Simulation summary

[PBE] orthorhombic perovskite scandium orthoaluminate, under biaxial strain of -2.4% in the (001) plane: volume = 9.3 Å³ per atom [experiment: unstrained ScAlO3 (Pnma): volume 9.30 Å³/atom (293 K, diffraction)]
[optB88-vdW] sodium lanthanum titanate (NaLaTi2O6) in P4/mmm, no. 123 (remark: doubtful): mean electron mass = 0.62 electron masses
[PBEsol] ordered MnSe0.5Te0.5 in C222, no. 21, +2% [001] uniaxial strain, lateral dimensions fixed: largest spin moment on one atom = 3.905 μB, energy relative to the unstrained cell = 1.751 meV/atom, uniaxial stress, positive in tension = 1.091 GPa
[optB88-vdW] Hf2Au in I4/mmm, no. 139: density of states within about 0.2 eV of the Fermi level = 0.369 states/eV per atom, mean Fermi velocity = 4.795 10⁵ m/s
[PBEsol] Cu3Al4 in C2/m: volume = 13.6 Å³ per atom
[PBEsol] MnCo7 in P4/mmm, no. 123, under biaxial strain of +2.4% in the (001) plane: lattice constant a = 3.551 Å, lattice constant c = 6.742 Å, density = 9.130 g/cm³, mean distance to the nearest neighbour = 2.445 Å, shortest distance from Co to its first shell of neighbours = 2.442 Å, longest distance from Co to its first shell of neighbours = 2.511 Å
[rev-vdW-DF2] ordered GeS0.5Se0.25Te0.25 in Pm, no. 6, Pm ordering, 67% unlike pairs: lattice constant a = 4.422 Å, lattice constant b = 3.875 Å, lattice constant c = 10.95 Å, density = 4.966 g/cm³, mean distance to the nearest neighbour = 2.507 Å
[LDA] fluorite-type cobalt disilicide, biaxially strained by +1.6% in the (110) plane, cell otherwise fixed: mean distance to the nearest neighbour = 2.309 Å, shortest distance from Co to its first shell of neighbours = 2.309 Å, longest distance from Co to its first shell of neighbours = 2.319 Å
[r2SCAN] ScInSi2O7 in C2, no. 5: lowest optical phonon at the zone centre (negative if imaginary) = 135.5 cm⁻¹
[PBE] Fe2Co3Pt3 in P-4m2, no. 115, under biaxial strain of -1.6% in the (001) plane: density of states within about 0.2 eV of the Fermi level = 0.824 states/eV per atom, spin polarisation near the Fermi level = -59.24 %, largest spin moment on one atom = 3.032 μB, energy relative to the unstrained cell = 6.873 meV/atom, mean in-plane stress, positive in tension = -4.910 GPa
[r2SCAN] ZnCd5Te6 in P31m: hole mass (harmonic mean over directions) = 0.246 m_e
[PBEsol] GdRu2Ge2 in I4/mmm, no. 139, under biaxial strain of -1% in the (001) plane: density of states within about 0.2 eV of the Fermi level = 0.609 states/eV per atom, spin polarisation near the Fermi level = -7.14 %, largest spin moment on one atom = 6.803 μB, energy relative to the unstrained cell = 2.463 meV/atom, mean in-plane stress, positive in tension = -2.005 GPa
[LDA] Mg2PCl in P-6m2, no. 187 (remark: doubtful): hole mass (harmonic mean over directions) = 0.619 m_e
[LDA] TaC in Fm-3m, on the lattice of ZrC: density of states within about 0.2 eV of the Fermi level = 0.368 states/eV per atom, mean Fermi velocity = 8.539 10⁵ m/s
[PBEsol] MgIn2TiS6 in R3, no. 146: density = 4.037 g/cm³, mean distance to the nearest neighbour = 2.455 Å, lattice constant a = 6.397 Å, lattice constant c = 17.21 Å, mean distance from the In site to its 6 nearest neighbours = 2.629 Å
[PBEsol] TeSe in Imma (remark: doubtful): energy relative to the P4/mmm order = 11.91 meV/atom
[PBEsol] NdLa in R-3m, +1.5% biaxial strain in the (0001) plane: net moment = 2.06 μB per atom
[PET-OMAD-S (machine-learned potential)] trigermanium tetranitride (Ge3N4) in P31c, no. 159: bulk modulus = 170 GPa [experiment: bulk modulus 178 GPa (α)]
[PW91] CsAg2In2As3 in P-4m2, no. 115 (remark: doubtful: it includes the strain energy of another functional's geometry): energy of formation = -0.16 eV per atom
[PBEsol] CoNi4Si10 in I4/m, +2% biaxial strain in the (001) plane, other dimensions held: density of states within about 0.4 eV of the Fermi level = 0.255 states/eV per atom, mean in-plane stress, positive in tension = 6.527 GPa
[GW (G₀W₀@PBE)] ordered Sn0.5Ge0.5O2 in Cmmm, no. 65, shear strain of +0.75% between the [010] and [001] directions: calculated smallest direct gap = 2.092 eV
[HSE06@PBE] zinc telluride (ZnTe) in P63mc, no. 186: calculated band gap = 1.92 eV [experiment: ZnTe (phase not stated): band gap 2.25 eV (direct, mainly room-temperature values)]
[PBEsol] K2ZrWO6 in P4/mmm, no. 123, under 3 GPa pressure: density of states within about 0.2 eV of the Fermi level = 0.099 states/eV per atom
[rev-vdW-DF2] BAs in P-6m2: shear modulus (Hill average) = 39.35 GPa, Young's modulus (Hill average) = 97.01 GPa, elastic constant C11 = 337.6 GPa, elastic constant C12 = 96.36 GPa, elastic constant C13 = -0.34 GPa [experiment: BAs (cubic, F-43m): shear modulus 128 GPa, Young's modulus 388 GPa (single crystal)]
[PBE+D3] LiNbO3-type zinc metagermanate, under biaxial strain of -2% in the (0001) plane: hole mass (harmonic mean over directions) = 2.119 m_e, energy relative to the unstrained cell = 11.12 meV/atom, mean in-plane stress, positive in tension = -9.159 GPa
[vdW-DF] In2AlPAs2 in Cm, no. 8, uniaxially strained by +1.6% along [010]: calculated smallest direct gap = 1.056 eV
[PBEsol] Sr2CoMoO6 in Fm-3m, no. 225, under 2 GPa pressure (remark: doubtful): net moment = 0.30 μB per atom
[LAK] Ca2AuN in Fm-3m, no. 225, under 2.5 GPa pressure: hole mass (harmonic mean over directions) = 0.281 m_e
[PBE] Ti3Ta3C4Si2 in P3m1, no. 156, under biaxial strain of -0.8% in the (0001) plane: lattice constant a = 3.103 Å, lattice constant c = 17.92 Å, density = 8.785 g/cm³, mean distance to the nearest neighbour = 2.239 Å, shortest distance from Ta to its first shell of neighbours = 2.174 Å, longest distance from Ta to its first shell of neighbours = 2.230 Å
[PBE] ordered Sn0.5Ge0.25Si0.25O2 in Cmm2, no. 35, biaxially strained by +2% in the (001) plane, cell otherwise fixed: hole mass (harmonic mean over directions) = 1.639 m_e, energy relative to the unstrained cell = 8.640 meV/atom, mean in-plane stress, positive in tension = 6.533 GPa
[SevenNet-l3i5 (machine-learned potential)] Li2TiF6 in P42/mnm, -0.5% uniaxial strain along [100]: energy relative to the unstrained cell = 0.052 meV/atom, uniaxial stress, positive in tension = -0.296 GPa
[PBE] hafnium germanate (HfGeO4) in P-4m2, no. 115 (remark: doubtful): hole mass (harmonic mean over directions) = 1.651 m_e